Within an independent-particle absorption spectrum (r2SCAN, shifted to G0W0's gap), monoclinic SbPO4 (P2_1/m, monoclinic) is found to have a computed optical absorption edge minus bandgap of 0.42 eV.
cubic Ba2CdGa (Fm-3m, cubic) was studied in LDA, where its formation enthalpy equals -0.33 eV per atom.
Within a learned potential, on a structure that the potential relaxed and DFT didn't, orthorhombic Ti3NbBe3Si3 (Amm2, orthorhombic) is found to have a MLIP-relaxed volume (no DFT relaxation) of 13.15 A^3/atom, a MLIP formation energy (MLIP-relaxed structure, no DFT relaxation) of -0.507 eV per atom and a MLP-predicted formation energy with respect to competing phases for a structure relaxed by the MLP only, without DFT of 52 meV atom⁻¹.
monoclinic HgNb2O6 (C2/m, monoclinic) was studied in r2SCAN+D4, where its mass per unit volume equals 6.58 g/cc and its decomposition energy ΔEd (compound minus competing phases) equals 13 meV atom⁻¹.
tetragonal LiZr3Fe8 (P-4m2, tetragonal) was studied in r²SCAN, where its mass per unit volume equals 6.99 g/cc, its decomposition energy ΔEd (compound minus competing phases) equals 85 meV atom⁻¹, its E_coh per atom equals 4.73 eV per atom and its DOS at EF equals 0.53 per eV per atom.
When ZrS (P4/nmm) is measured, the volume is 19.88 Å³/atom (diffraction). WC-type ZrS (P-6m2, hexagonal) was studied in r²SCAN, where its volume per atom equals 17.9 A^3/atom.
Within Boltzmann equation in PET-MAD, on a structure that the potential relaxed and DFT didn't, hexagonal NaBaBi (P-62m, hexagonal) (temperature: 300) is found to have a relative coherence contribution to the lattice thermal conductivity at 300 K (BTE, machine-learned potential) of 5 %, a 4ph share of the total scattering rate of heat-carrying phonons at 300 K (phonon BTE with an ML potential) of 15 % and a κ-weighted median phonon MFP (MLIP, BTE, 300 K) of 19.5 nm.
Within r²SCAN, tetragonal CuAl8 (I4/mmm, tetragonal) is found to have a root mean square Fermi velocity of 12.55 10⁵ m/s and an ωp,max/ωp,min of 1.15.